First-principles data

Q: What does B3PW91 give for C₁₄F₈S₂ (P2₁/c)?
A: The computed band gap is 4.09 eV.

Task: estimate the PBEsol result for ordered InGaBiAs₀.₅Sb₀.₅ (C2).
Answer: computed band gap 0.00 eV

Q: What does HSE06 give for WTeO₆ (P4/mmm)?
A: The computed band gap is 0.94 eV.

Q: What does r2SCAN give for TaPCl (Cm)?
A: The computed band gap is 0.00 eV.

Q: What does HSE06 give for Ti₃Si (Cmcm)?
A: The computed band gap is 0.00 eV.

Task: estimate the PBEsol result for ordered TiW₀.₅Mo₀.₅Co₄ (P3m1) (+5.4% [0001]/[11̄00] shear strain).
Answer: computed band gap 0.00 eV

Task: estimate the r2SCAN+D3(BJ) result for Ta2Re2S6TeSe (Cm).
Answer: computed band gap 0.00 eV

Q: What does HSE06 give for TaRbCs₂S₂Se₂ (P2)?
A: The computed band gap is 3.36 eV.

Q: What does DD-r2SCANH give for C4H6O2S2 (P-1) (at 6 GPa)?
A: The computed band gap is 4.75 eV.

In the lab, MgMoO4 (C2/m) shows an optical gap of 4.97 eV (the energy at which the edge's Urbach tails converge, from 100 to 500 K, by optical absorption, on a single crystal).
Task: estimate the PBEsol result for beta-magnesium molybdate ((001)-plane biaxial strain: -2.25%).
Answer: computed band gap 3.55 eV

Q: What does HSE06 give for GaCuTeS (Cc) (ε_biax = +2% in the (001) plane, all other strains zero)?
A: The computed band gap is 1.52 eV.

Task: estimate the HSE12s result for TiZnSn (P63/mmc) (on the lattice of TiZnAl).
Answer: computed band gap 0.00 eV